DFT (LDA) run on Nb2O5 (Pbam) finished: mean atomic volume = 16 Å^3/atom [experimental value: Nb2O5 (C2/c): volume = 11.91 Å³/atom (diffraction)]
DFT-HSE06 run on Ga2In2SeTe3 (Fmm2, orthorhombic), at 6 gigapascals (remark: doubtful: the step to a band edge, which was taken from another method's bands, may not hold here) finished: theoretical bandgap = 0.0 eV
DFT-PBE run on Nb5TaC6 (P-6, hexagonal) finished: density of electronic states g(E) within roughly 0.4 eV on either side of the Fermi level = 0.537 states/eV per atom
DFT-PBEsol run on rutile MnO2, +4.5% [100]/[001] shear strain finished: total magnetic moment per atom = 0.0 μ_B/atom
DFT-PBEsol run on Cd2Pb2Se2TeS (P4/mmm, tetragonal) finished: ρ = 7.657 g cm⁻³, mean distance to the closest neighbouring atom = 2.867 Å, lattice parameter a = 4.205 Å, c lattice constant = 11.74 Å, average Cd-site bond length (6 nearest neighbors) = 2.963 Å
DFT-PBE run on NbSc2CaO6 (R32, rhombohedral), at 6 gigapascals finished: lattice parameter a = 5.590 Å, c lattice constant = 13.41 Å, ρ = 4.375 g cm⁻³, mean distance to the closest neighbouring atom = 1.991 Å, minimum first-shell distance around O = 1.928 Å, longest O bond length in the first coordination shell = 2.201 Å
DFT-PBE run on ordered In0.5Al0.5N (P3m1, trigonal) finished: theoretical lowest direct bandgap = 0.733 eV [experimental value: In0.5Al0.5N (alloy, wurtzite, P63mc): optical gap = 2.56 eV (film, sputtered on sapphire, degenerate n-type 10^20-10^21 cm-3, Burstein-Moss shifted)]
DFT-PBEsol run on Ca2TiVO6 (P4/mmm) (remark: doubtful) finished: lattice parameter a = 5.377 Å, c lattice constant = 3.802 Å, ρ = 4.154 g cm⁻³, mean distance to the closest neighbouring atom = 2.045 Å
rigid-ion Morse (force field) run on Ti2CaBaO6 (P4mm, tetragonal) (remark: doubtful: it relaxed to a cell whose proportions differ from the given one's by over 8%; without LO-TO splitting) finished: maximum zone-center phonon frequency (no LO-TO splitting) = 747 1/cm
PBE+D3(BJ) run on SnVSe4 (P-3m1, trigonal), +1.2% [1-100]/[0001] shear strain finished: total magnetic moment per atom = 0.2 μ_B/atom
DFT-PBEsol run on Sn2CdO3 (C2/m, monoclinic), uniaxial [010] strain of +2.4% finished: hole effective mass mh* harmonically averaged over directions = 1.337 m0
DFT-r2SCAN run on ordered HfS1.5Se0.5 (P3m1, trigonal), +3.38% [0001]/[11-20] shear strain finished: theoretical bandgap = 0.9 eV
DFT-PBE run on In2AlGaO6 (Cm), +1.5% biaxial strain in the (001) plane, other dimensions held finished: average electron effective mass = 0.24 m0
DFT-PBEsol run on rocksalt SnAs finished: bulk modulus B0 = 74 GPa
DFT-PBE run on NiPd2Pt5Si8 (Pm, monoclinic), uniaxial [010] strain of +1.2% finished: mean atomic volume = 15 Å^3/atom
rigid-ion Morse (force field) run on TiSiO4 (F-43m, cubic) finished: Voigt–Reuss–Hill shear modulus = 34.39 GPa, Young's modulus (Voigt–Reuss–Hill average) = 93.32 GPa, elastic tensor component C11 = 132.7 GPa, elastic tensor component C12 = 96.51 GPa, elastic tensor component C44 = 52.79 GPa
DFT-PBE run on Al3CuNiRu3 (Amm2, orthorhombic), (001) biaxial strain, ε = +1% finished: longest Ru bond length in the first coordination shell = 3.045 Å, out-of-plane strain normal to (001) = -0.719 %
DFT-PBEsol run on ZnY2Se4 (P3m1, trigonal), at 1.5 gigapascals finished: theoretical lowest direct bandgap = 0.409 eV
DFT-PBEsol run on GaReCo2 (Fm-3m, cubic) finished: ρ = 12.69 g cm⁻³, mean distance to the closest neighbouring atom = 2.514 Å, lattice parameter a = 5.806 Å, average Re-site bond length (8 nearest neighbors) = 2.514 Å
HSE06@PBE run on Ga2InP2As (Imm2, orthorhombic), uniaxial [100] strain of -2.4% finished: theoretical bandgap = 1.4 eV
PET-OMAD-S (machine-learned potential) run on Pt2Mo-type VNi2 (Immm) finished: mean atomic volume = 11 Å^3/atom [experimental value: volume = 11.57 Å³/atom (diffraction)]
PET-OMat-S (machine-learned potential) run on ZnHg2Te3 (C2, monoclinic), (100) biaxial strain, ε = +2% finished: lowest Γ-point phonon frequency excluding acoustic modes (imaginary reported as negative) = 19.58 1/cm
PET-OMAD-S (machine-learned potential) run on WTa3C4 (R-3m, rhombohedral), at 20 gigapascals finished: mean atomic volume = 10 Å^3/atom
DFT-PBEsol run on ordered W0.5Mo0.5O3 (P4cc, tetragonal), uniaxial [001] strain of -0.75% finished: lattice parameter a = 5.219 Å, c lattice constant = 7.873 Å, ρ = 5.820 g cm⁻³, mean distance to the closest neighbouring atom = 1.819 Å, minimum first-shell distance around W = 1.770 Å, longest W bond length in the first coordination shell = 1.902 Å